Simulation summary

CoTiN2 (P3m1)
functional: GGA-PBEsol
elastic Debye temperature: 649.2 K

orthorhombic IrPdSr (Imma, #74)
functional: HSE06
elastic Debye temperature: 260.7 K

Sr2Pd2Ag (C2/c)
functional: PET-OMAD-S (machine-learned potential)
elastic Debye temperature: 210.3 K

orthorhombic Au₂GaSb₂ (Cmc2₁, #36)
functional: r²SCAN
elastic Debye temperature: 171.1 K

orthorhombic B₄N₃P (Amm2, #38)
functional: PET-OMat-S (machine-learned potential)
elastic Debye temperature: 1394 K

La2NiSn (Pnma)
functional: r²SCAN
elastic Debye temperature: 207.3 K

NaHg2GaS4 (I-42m)
functional: GGA-PBEsol
elastic Debye temperature: 187.9 K

tetragonal Cd₂GeSe₄ (I-42m, #121)
functional: MACE-MPA-0 (machine-learned potential)
elastic Debye temperature: 165.7 K

tetragonal ordered Sn₀.₅Ge₂Si₀.₅N₄ (I-4, #82)
functional: r²SCAN
elastic Debye temperature: 614.6 K

hexagonal As₂CoZr₂ (P6₃/mmc, #194)
functional: HSE06
elastic Debye temperature: 425.5 K

orthorhombic Ga₃Ti₂Zn (Cmmm, #65)
functional: GGA-PBEsol
elastic Debye temperature: 453.6 K

rhombohedral Al₆N₅Sb (R3, #146)
functional: r²SCAN
elastic Debye temperature: 648.3 K

monoclinic ordered In₀.₂₅Al₀.₅Ga₀.₂₅Sb₀.₇₅As₀.₂₅ (Pm, #6)
functional: PET-OMat-S (machine-learned potential)
elastic Debye temperature: 249.7 K

orthorhombic perovskite MgTiO3 (Pnma)
functional: r²SCAN
elastic Debye temperature: 828.5 K
experimental value: MgTiO3 (R-3): Debye temperature = 687 K (from elastic constants, from the density and sound velocities measured by Liebermann)

orthorhombic ordered AlAs₀.₈Sb₀.₂ (Imm2, #44)
functional: PET-MAD-S 1.6 (machine-learned potential)
elastic Debye temperature: 356.3 K

trigonal Mg₄S₃Te₃Zn₂ (P3m1, #156)
functional: GGA-PBEsol
elastic Debye temperature: 244.2 K

monoclinic IrSr₂ (C2/m, #12)
functional: PET-OMAD-S (machine-learned potential)
elastic Debye temperature: 160.7 K

rhombohedral InOSc₂ (R-3m, #166)
functional: r²SCAN
elastic Debye temperature: 466.6 K

hexagonal BaHIO (P6₃mc, #186)
functional: r²SCAN
elastic Debye temperature: 160.6 K

monoclinic Rb₂S₄SbSc (P2/m, #10)
functional: GGA-PBEsol
elastic Debye temperature: 308.0 K

cubic AuH₆Rb₂Tl (Fm-3m, #225)
functional: GGA-PBEsol
elastic Debye temperature: 238.6 K

rhombohedral CuLaPdZn (R3m, #160)
functional: HSE06
elastic Debye temperature: 236.4 K

ZrSe (P63/mmc)
functional: SOGGA
elastic Debye temperature: 420.4 K

orthorhombic ordered Ga₀.₂In₀.₆Al₀.₂N (Imm2, #44)
functional: SevenNet-l3i5 (machine-learned potential)
elastic Debye temperature: 443.0 K